Computed values

tetragonal Sn2AuCu2Ag (100) (space group I4mm), 8.2 Å thick
functional: PBE+D3(BJ)
DOS near EF (about ±0.2 eV): 0.372 states/eV per atom

MoN (space group P63/mmc), (11-20) surface, 4.3 Å film
functional: AM05
DOS near EF (about ±0.2 eV): 0.455 states/eV per atom

orthorhombic ordered W0.5Mo0.5N (110) (space group Pmm2), 9.1 Å thick
functional: DFT (PBEsol)
DOS near EF (about ±0.2 eV): 0.663 states/eV per atom

MgIn (space group P4/mmm), (110) surface, 4.6 Å film
functional: DFT (PBEsol)
remark: doubtful: the k-mesh, or the interpolation on it, may be too coarse
DOS near EF (about ±0.2 eV): 0.487 states/eV per atom

orthorhombic AlTa (010) (space group Cmmm), 19.0 Å thick
functional: DFT-LDA
DOS near EF (about ±0.2 eV): 0.555 states/eV per atom

half-Heusler MnNiSb (space group F-43m)
functional: DFT (PBE)
DOS near EF (about ±0.2 eV): 0.250 states/eV per atom
Fermi-surface average of vF: 7.982 10⁵ m/s
spin polarization P close to the Fermi level: 94.44 %
largest local spin magnetic moment μ_spin: 3.690 Bohr magnetons
experiment: ordered moment = 3.85 μB (for Mn, XMCD sum rules)

tetragonal SnSi2 (110) (space group I4/mmm), 9.4 Å thick
functional: PW91+SOC
remark: doubtful: the k-mesh, or the interpolation on it, may be too coarse
DOS near EF (about ±0.2 eV): 0.460 states/eV per atom

orthorhombic AgAu (010) (space group Pmmn), 12.1 Å thick
functional: rSCAN
DOS near EF (about ±0.2 eV): 0.301 states/eV per atom

monoclinic Ni2Fe3 (110) (space group C2/m), 7.5 Å thick
functional: DFT (PBEsol)
DOS near EF (about ±0.2 eV): 1.107 states/eV per atom
spin polarization P close to the Fermi level: -65.20 %
largest local spin magnetic moment μ_spin: 2.805 Bohr magnetons

monoclinic cobalt monogermanide (100), 11.4 Å thick
functional: MS2
DOS near EF (about ±0.2 eV): 0.578 states/eV per atom

tetragonal Ru2SrAs2 (space group I4/mmm)
functional: r2SCAN+SOC
DOS near EF (about ±0.2 eV): 0.316 states/eV per atom

monoclinic SnTaSe4 (space group P2/m), 2D form, 1 monolayer
functional: DFT (PBE)
DOS near EF (about ±0.2 eV): 0.419 states/eV per atom

hexagonal indium metal (0001) (space group P6_3/mmc), 19.0 Å thick
functional: DFT (PBEsol)
DOS near EF (about ±0.2 eV): 0.493 states/eV per atom

TiTaNbMo3 (space group Cmm2), (010) surface, 9.1 Å film
functional: r2SCAN+rVV10
DOS near EF (about ±0.2 eV): 0.951 states/eV per atom

ordered W0.5Mo0.5Si2, thin (010)-oriented layer, ~8 Å slab cut parallel to {001} of the tetragonal parent structure, with Ge occupying the outermost Si sites
functional: DFT (PBE)
remark: doubtful
DOS near EF (about ±0.2 eV): 0.582 states/eV per atom

TiNbCN (space group R3m), (11-20) surface, 6.1 Å film
functional: DFT (PBEsol)
remark: doubtful
DOS near EF (about ±0.2 eV): 0.449 states/eV per atom